[LAK] α-AlO(OH): lattice parameter a = 9.458 angstrom, length of lattice vector b = 2.855 angstrom, cell length c = 4.442 angstrom [expt.: a = 9.421, b = 2.845, c = 4.401 Å (diffraction, on the paper's own axes)]
[PBE+D3] B2 TiRu: lattice parameter a = 3.046 angstrom [expt.: a = 3.07 Å (B2)]
[r²SCANh] rock-salt EuS (space group Fm-3m, no. 225): average volume per atom = 26 A^3/atom [expt.: volume = 26.58 Å³/atom (diffraction)]
[optB86b-vdW] NiSO4·H2O (space group C2/c) (remark: in its own antiferromagnetic order): total magnetic moment per atom = 0.0 Bohr magnetons per atom
[DFT-PBEsol] Rb2CuVS4 (space group Fddd, no. 70): formation energy per atom = -1.0 eV per atom
[DFT-PBE] Gd3Ga5O12 (space group Ia-3d, no. 230): lattice parameter a = 12.517 angstrom [expt.: a = 12.384 Å (garnet, single crystal)]
[DFT-r2SCAN] CaI2 (space group P-3m1): lattice parameter a = 4.516 angstrom, cell length c = 7.252 angstrom [expt.: a = 4.48 Å (CdI2 type)]
[AM05] monoclinic NiP2: formation energy per atom = -0.4 eV per atom [expt.: formation enthalpy = -129 kJ/mol (powder, thermochemical tables)]